First-principles data

According to rMS-RPBEl, monoclinic Ca<sub>2</sub>CdAuZn<sub>4</sub> (space group No. 6) has a density of states within about 0.2 eV of the Fermi energy of 0.494 states/eV per atom.

At the CHGNet 0.3.0 (machine-learned potential) level, monoclinic LaMoN<sub>3</sub> (space group No. 11) shows an atomic volume of 17 Å^3/atom.

According to GFN1-xTB (tight binding), Sn4Ge3Si3 (space group Imm2) (-4.5% biaxial strain in the (001) plane, other dimensions held) has an elastic strain energy of 56.62 meV per atom and a mean in-plane stress (negative in compression) of -8.306 GPa.

At the PET-OMAD-S (machine-learned potential) level, stannite Cu2HgSnSe4 (space group I-42m) (+2.4% biaxial strain in the (001) plane) shows an atomic volume of 24 Å^3/atom. In experiments on unstrained Cu2HgSnSe4 (I-42m), the volume is 24.25 Å³/atom (diffraction).